First-principles data

According to DFT (LDA), LaNdH6 in R-3m, rhombohedral (+1.5% biaxial (0001) strain at constant perpendicular cell length) has a DOS within ~0.2 eV of EF of 0.790 states/eV per atom, a spin polarization P close to the Fermi level of 96.93 %, a maximum site-projected spin moment of 2.955 μ_B, an elastic strain energy of 2.834 meV atom⁻¹ and a mean in-plane stress σ∥ (positive = tensile) of 3.373 GPa.

According to vdW-DF, GeSi2N4 in P21/m (-1% biaxial strain in the (001) plane) has a mh* (harmonic average over directions) of 1.171 mₑ.

At the DFT-r2SCAN level, FeB-type HfSi in Pnma, orthorhombic (under uniaxial strain of +2% in the [100] direction, other dimensions fixed) shows a DOS within ~0.2 eV of EF of 0.216 states/eV per atom and a σ (uniaxial, tension positive) of 4.913 GPa.

At the DFT-r2SCAN level, rutile-type CoF2 shows a maximum site-projected spin moment of 2.742 μ_B. Experimentally, CoF2 (P42/mnm) has an ordered moment of 2.57 μB (rutile, powder, for Co, neutron diffraction).

At the DFT-PBEsol level, ZrGeSiO6 in P2, monoclinic (with the lattice vectors of TiGeSiO6) (remark: doubtful) shows a mh* (harmonic average over directions) of 2.551 mₑ.

At the DFT-PBEsol level, Cr2SeTe in Amm2, orthorhombic shows a maximum distance from Cr to its first-shell neighbors of 2.779 Å.

According to DFT-PBEsol, GaAlNP in P3m1, trigonal has a unit-cell parameter a of 3.499 Å, a unit-cell edge length c of 5.817 Å, a mass per unit volume of 3.815 g cm⁻³ and a mean nearest-neighbour distance of 2.034 Å.

According to PET-OMAD-S (machine-learned potential), SrCa4S5 in R-3m has a minimum optical phonon frequency ω_min at the Γ point (imaginary modes negative) of 72.38 cm-1.

According to HSE03, a sheet of MoTe2 has a conduction band minimum below the vacuum level of 3.75 eV.

At the BLYP level, LiNiP in P4/nmm, tetragonal (with the lattice vectors of LiBeP) shows a theoretical band gap Eg of 0.00 eV.

At the DFT-PBEsol level, Ta2O5 in Cmmm, orthorhombic (-0.75% uniaxial strain parallel to [010]) shows a volume per atom of 13.8 Å3/atom. In experiments on unstrained Ta2O5 (Pmmm), the volume is 12.73 Å³/atom (diffraction).

According to DFT-PBEsol, SiSn in Fm-3m, cubic (remark: doubtful: it includes the strain energy of another functional's geometry) has an E_f of 0.28 eV per atom.